Simulation summary

When Ir2CoRuSi8 (#10) is calculated with PET-OMat-S (machine-learned potential), the bulk modulus B is 167 GPa.
We ran PBEsol+D3(BJ) on Li2P3 (C2/m) and found that its calculated lowest direct band-gap energy E_dir is 0.735 eV.
When MoVN2 (#187) ((0001) biaxial strain, ε = -1%) is calculated with DFT (r2SCAN), the volume is 9.1 Å³ per atom.
We ran hybrid DFT (HSE06) on SrPb2P2O8 (#166) and found that its calculated lowest direct band-gap energy E_dir is 5.494 eV.
Experimentally, LuF3 (Pnma) at ambient pressure has a static permittivity of 9.629 (along b, 295 K, polarized infrared reflectance). When LuF3 (#164) (under 4 GPa pressure) is calculated with DFT-PBEsol, the static k value is 9.4.
When CdZnIn4O8 (F-43m) (-0.75% uniaxial strain along [001]) is calculated with DFT (r2SCAN), the density is 6.775 g/cm3, the mean nearest-neighbour distance is 2.127 Å, the minimum distance from Cd to its nearest neighbors is 2.172 Å, the longest Cd bond length in the first coordination shell is 2.172 Å and the mean transverse strain ε_trans is 0.291 %.
We ran DFT-PBE on Al8P3As5 (#8) (Cm chemical order, 46% hetero-pairs) and found that its unit-cell parameter a is 26.18 Å, its cell length b is 3.994 Å, its cell length c is 6.911 Å, its density is 3.153 g/cm3, its mean nearest-neighbour distance is 2.422 Å and its β (conventional cell) is 95.02 deg.
When Mo2S3Se (#10) is calculated with DFT (LDA) (remark: doubtful: it includes the strain energy of another functional's geometry), the E_f is -1.00 eV atom⁻¹.
We ran DFT-PBE on CrVNd2O6 (#123) and found that its density of states within about 0.2 eV of the Fermi energy is 1.531 states/eV per atom, its near-EF spin polarization is 80.86 % and its maximum atom-resolved spin moment is 3.161 μB.
We ran DFT-PBEsol on PdZrSi2 (#31) (uniaxial strain ∥ [001]: -1%) and found that its longest Si bond length in the first coordination shell is 2.909 Å and its mean transverse strain ε_trans is 0.280 %.
We ran DFT-PBEsol on Hf2LaNaO6 (#121) (uniaxial strain ∥ [001]: +1%) and found that its reciprocal of the direction-averaged inverse hole effective mass is 1.148 mₑ, its ΔE vs. the undeformed cell is 1.181 meV per atom and its uniaxial stress (+ tensile, − compressive) is 3.010 GPa.
We ran Stillinger-Weber (force field) on Zn2SSe (#160) (uniaxial strain ∥ [0001]: +1.6%) and found that its volume is 21.5 Å³ per atom.
We ran DFT-PBEsol on SnCdO3 (#155) and found that its volume is 13.0 Å³ per atom.
When W2CoMnO8 (#3) is calculated with DFT-PBEsol, the maximum atom-resolved spin moment is 4.120 μB.
When Ge2SiN4 (#9) (under 4 GPa pressure) is calculated with HSE06@PBE, the calculated lowest direct band-gap energy E_dir is 4.439 eV.
When Ru2Ge3 (#139) is calculated with DFT (LDA), the density of states within about 0.2 eV of the Fermi energy is 0.912 states/eV per atom, the near-EF spin polarization is 7.09 % and the maximum atom-resolved spin moment is 0.347 μB.
When PbCdSeTe (R3m) (+3% uniaxial strain along [11-20]) is calculated with hybrid DFT (HSE06), the calculated bandgap energy is 0.48 eV.
In experiments on GaAs (F-43m), the Poisson's ratio is 0.25, the Knoop hardness is 750 kgf/mm², or 7.35 GPa (300 K), the longitudinal speed of sound is 5.24 km/s, the transverse speed of sound is 3.35 km/s (single crystal, 300 K, piezoelectrically active shear mode) and the Debye temperature is 344 K (zincblende, 300 K). When cubic GaAs is calculated with DFT (LDA), the VRH Poisson's ratio is 0.246, the Vickers hardness predicted by an empirical model is 6.913 GPa, the speed of sound (longitudinal, polycrystalline) is 4.997 km/s, the transverse elastic wave velocity in the polycrystal is 2.901 km/s and the elastic Debye temperature θD is 341.6 K.
When Cd7Sb (#123) is calculated with MACE-MPA-0 (machine-learned potential), the C11 is 55.25 GPa, the C12 is 36.38 GPa, the C13 is 36.03 GPa, the C33 is 56.49 GPa and the C44 is -4.54 GPa.
When Ga2TeSe (#160) is calculated with MACE-MPA-0+D3(BJ) (machine-learned potential), the minimum optical phonon frequency ω_min at the Γ point (imaginary modes negative) is 51.17 cm⁻¹.
Experimentally, HgTe (F-43m) has a formation enthalpy of -7.6 kcal/mol (298 K). When HgTe (F-43m) is calculated with PET-MAD-S 1.6 (machine-learned potential), the E_f is -0.21 eV atom⁻¹.
Experimentally, LiBr (rock salt, Fm-3m) at ambient pressure has a band gap of 7.6 eV (mostly low-temperature values). When rock-salt LiBr (#225) (under 3 GPa pressure) is calculated with GW (G₀W₀@PBE), the calculated bandgap energy is 7.57 eV.
When Ni3Cu3Sn2 (Pm) (-3% biaxial strain in the (001) plane) is calculated with PET-OMat-S (machine-learned potential), the ΔE vs. the undeformed cell is 14.12 meV per atom and the average of the two in-plane principal stresses (tension taken as positive) is -5.098 GPa.
When MoAs (P63/mmc) is calculated with r2SCAN+rVV10 (remark: doubtful: it includes the strain energy of another functional's geometry), the E_f is -0.24 eV atom⁻¹.